{"formula": "InAuSeTe", "sg": "P3m1", "case": "8 GPa", "xc": "PBE", "volume [Å³/atom]": 28}
{"formula": "Ti2LuKO6", "sg": "Amm2", "xc": "HSE06", "calculated smallest direct gap [eV]": 4.446}
{"formula": "ReWO6", "sg": "Pmma", "xc": "r2SCAN", "volume [Å³/atom]": 13}
{"formula": "ordered ScAl0.5Ga0.5O3", "sg": "Cm", "xc": "optB88-vdW", "remark": "doubtful", "hole mass (harmonic mean over directions) [m_e]": 2.362}
{"formula": "ordered Mg0.5Zn0.5O", "sg": "P-4m2", "case": "biaxially strained by +1% in the (001) plane", "xc": "PBE", "volume [Å³/atom]": 12}
{"formula": "GaN", "case": "sheet", "xc": "SCAN", "mean electron effective mass [m_e]": 0.24}
{"formula": "CoTiGe", "sg": "P-62m", "xc": "LDA", "net magnetic moment [μB/atom]": 0.0}
{"formula": "NbP", "sg": "I41md", "xc": "RPBE", "elastic constant C44 [GPa]": 101.6, "Poisson's ratio (Hill average)": 0.257, "longitudinal speed of sound in a polycrystal [km/s]": 7.122, "transverse speed of sound in a polycrystal [km/s]": 4.075, "elastic Debye temperature [K]": 531.3, "expt.": "C44 109 GPa (tetragonal non-centrosymmetric, single crystal, 77 K, ultrasound pulse-echo)"}